## Ba2CoZnO2Se2 (space group P3m1)
r2SCAN results
remark: not the ground state
volume: 22.7 Å³ per atom

## TiSiC2 (space group R3m)
PBEsol results
bulk modulus: 189 GPa

## NaIO3 (space group Pmn21)
MACE-MPA-0 (machine-learned potential) results
remark: doubtful: it relaxed to a cell whose proportions differ from the given one's by over 8%
volume: 19.7 Å³ per atom
lab value: NaIO3 (Pna21): volume = 14.94 Å³/atom (diffraction)

## zincblende HgTe, (110)-plane biaxial strain: +1%
Stillinger-Weber (force field) results
energy relative to the unstrained cell: 1.326 meV/atom
mean in-plane stress, positive in tension: 0.628 GPa